SrGaSbO5 [C2/c] by hybrid DFT (HSE06) → ε_∞ 3.36, real part of the refractive index 1.83, birefringence Δn 0.045, sub-gap reflectivity R 0.086, electronic contribution to the polarizability 11.3 Å³ per formula unit
ε-TaN [P-62m], conduction electrons by HSE06 + spin-orbit coupling → largest ratio of power factor to scattering time at 300 K 0.032 ×10¹⁰ W/(m K² s), largest ratio of power factor to scattering time at 600 K 0.15 ×10¹⁰ W/(m K² s), largest ratio of power factor to scattering time at 900 K 0.50 ×10¹⁰ W/(m K² s)
ordered Mg0.5Hg0.5S [R3m] by DFT (r2SCAN) → square root of the per-axis mean-square displacement (MSD) of Mg at 298 K 0.128 angstrom, square root of the per-axis mean-square displacement (MSD) of Hg at 298 K 0.178 angstrom, square root of the per-axis mean-square displacement (MSD) of S at 298 K 0.129 angstrom
GeS [P3m1] by r²SCAN+rVV10 (remark: without LO-TO splitting) → highest optical phonon frequency at Γ 373 cm^-1
LaSbF8 [P2_1/m] by DFT (r2SCAN) → La-projected mean phonon frequency 137 cm^-1, Sb-projected mean phonon frequency 247 cm^-1, F-projected mean phonon frequency 302 cm^-1
AlH3 [R-3c], at 300 K by DFT (r2SCAN) → cubic force at classical thermal amplitudes (% of harmonic) 19, 100 × τ_4ph⁻¹/τ_total⁻¹ for heat-carrying modes 5, percentage of κ_lat carried by phonon coherences 0.00
monoclinic As2Te3 by r²SCAN+rVV10 → rate of change of the top mode's frequency with pressure -1.4 cm-1/GPa, Grueneisen coefficient of the highest-lying vibrational mode -0.17, minimum Grüneisen coefficient of vibrational modes with wavenumbers of at least 50 cm-1 -0.2, K_0 24 GPa; vs observed: bulk modulus 24 GPa (powder, high-pressure X-ray diffraction)
Na2TiSi4O11·2H2O [P42_12] by DFT (r2SCAN) → mean force-constant self-term for Na 56 N/m, mean force-constant self-term for Ti 521 N/m, mean force-constant self-term for H 267 N/m, mean force-constant self-term for Si 777 N/m, mean force-constant self-term for O 389 N/m